Crystal & Symmetry & System & Theory & Remark & Result & expt. \\
\hline
K2CuIn3Se6 & C2/c & - & r²SCAN+D3 & - & V/N 28.8 Å³/atom & volume = 28.88 Å³/atom (293 K, diffraction) \\
TlAsSe2 & P21/c & on the r2SCAN+rVV10 structure & mTASK & - & computed electronic band gap 1.79 eV & - \\
ordered Ba0.9Sr0.1TiO3 & P4 & - & HSE & - & computed electronic band gap 3.37 eV & - \\
rhombohedral B4C & R-3m & - & GGA-PBEsol & - & unit cell dimension a 5.617 Å; c lattice constant 12.060 Å & a = 5.598, c = 12.12 Å (boron carbide type) \\
gamma'-MoC & P63/mmc & - & MS2 & - & V/N 10.3 Å³/atom & - \\
K2NiF4-type Sr2TiO4 & - & - & r²SCAN & - & formation energy from the elements -3.34 eV/atom & formation enthalpy = -2309.2 kJ/mol (298 K) \\
chalcopyrite ZnSiAs2 & - & - & RPBE & - & electronic part of the relative permittivity (ε_el) 13.1 & electronic permittivity = 10.308 (in the basal plane) \\
anti-NiAs-type CrH & - & - & r²SCAN+D4 & - & bulk elastic modulus 89 GPa & bulk modulus = 248 GPa (298 K, DAC XRD compression) \\
LiBH4 & Pnma & - & optB88-vdW & - & unit cell dimension a 6.924 Å; unit-cell parameter b 4.381 Å; c lattice constant 6.618 Å & - \\
Ba2BiInSe5 & Cmc21 & - & B3LYP & - & computed electronic band gap 2.13 eV & band gap = 1.4 eV \\
LiAlO2 & P41212 & - & BEEF-vdW & - & formation energy from the elements -2.79 eV/atom & formation enthalpy = -1190 kJ/mol, or -3.08 eV/atom (298 K, Kubaschewski's thermochemical tables) \\
Mn3Al2Si3O12 & Ia-3d & - & SCAN & - & unit cell dimension a 11.587 Å & a = 11.621 Å (garnet, 298 K, X-ray diffraction) \\
Cs2Hg3S4 & Ibam & - & r²SCAN+D4 & - & unit cell dimension a 6.294 Å; unit-cell parameter b 11.697 Å; c lattice constant 14.459 Å & a = 6.278, b = 11.601, c = 14.431 Å (293 K, diffraction, on the paper's own axes) \\
rhombohedral LaAlO3 & - & - & SCAN & - & V/N 10.9 Å³/atom & volume = 10.85 Å³/atom (diffraction) \\
sulvanite (Cu3VS4) & - & - & r²SCAN-L & - & formation energy from the elements -0.68 eV/atom & - \\
marcasite-type RuP2 & Pnnm & on the r2SCAN structure & HSE06 with spin-orbit coupling & - & computed direct band gap 1.76 eV & - \\
CdI2-type VCl2 & - & - & HSEsol & - & formation energy from the elements -1.86 eV/atom & formation enthalpy = -110 kcal/mol (CdI2 type, 298 K) \\
cotunnite-type PbBr2 & Pnma & - & HSE & - & formation energy from the elements -1.00 eV/atom & formation enthalpy = -279 kJ/mol, or -0.963 eV per atom \\
BaTi4O9 & Pmmn & - & PBE0 & - & static dielectric constant 46.2 & static permittivity = 37.97 (ceramic, at 4 GHz) \\
B2 TiNi & Pm-3m & - & rVV10 & - & c33 180 GPa; c44 49.0 GPa; c66 49.0 GPa & C44 = 40 GPa (B2) \\
ferrite (Fe) & - & - & r²SCAN & - & bulk elastic modulus 177 GPa & bulk modulus = 172 GPa (polycrystal, 298 K) \\
Tl2Cd2(SO4)3 & P213 & - & r²SCAN+rVV10 & - & c33 71.5 GPa; c44 21.9 GPa; c66 21.9 GPa & C44 = 19.5 GPa (I (cubic), single crystal, Brillouin scattering) \\
pyrite-type SiP2 & - & - & OFR2 & - & unit cell dimension a 5.721 Å & a = 5.681 Å (diffraction) \\
scheelite-type BaMoO4 & I41/a & - & PBE+D3 & - & effective isotropic shear modulus μ 24.9 GPa; isotropic Young's modulus 65.8 GPa; polycrystalline Poisson's ratio ν 0.318; c11 93.3 GPa; c12 52.6 GPa; c13 42.8 GPa & - \\
CaTaO2N & Pmc21 & - & vdW-DF2 & - & unit cell dimension a 7.952 Å; unit-cell parameter b 5.661 Å; c lattice constant 5.806 Å & - \\
bromellite (BeO) & - & - & r²SCAN & - & V/N 6.9 Å³/atom & volume = 6.90 Å³/atom (diffraction) \\
zinc-blende AlAs & F-43m & - & vdW-DF2 & - & unit cell dimension a 5.828 Å & a = 5.662 Å (sphalerite, 298 K) \\
FeB-type YNi & - & - & r²SCAN & - & formation energy from the elements -0.39 eV/atom & - \\
CdMoTeO6 & P-421m & - & HSE06+D3 & D3 may have made this false & V/N 13.7 Å³/atom & volume = 14.07 Å³/atom (293 K, diffraction) \\
layered LiVO2 & - & - & revPBE & - & V/N 9.1 Å³/atom & - \\
MnP-type CoP & - & - & optB86b-vdW & - & magnetization M 0.00 μB/atom & - \\
1T-HfTe2 & P-3m1 & - & r²SCAN, corrected for spin-orbit coupling & - & formation energy from the elements -0.99 eV/atom & - \\